Computed values

crystal & space group & experiment & method & remark & formation energy [eV/atom] \\
\hline
Y2Se3 & C2/m & - & PET-OMAD-S (machine-learned potential) & - & -1.91 \\
MnCo2Sn & Fm-3m & formation enthalpy -62.41 kJ/mol (powder, 298 K, high-temperature direct synthesis calorimetry) & RPA@PBEsol & doubtful: it includes the strain energy of another functional's geometry & -0.16 \\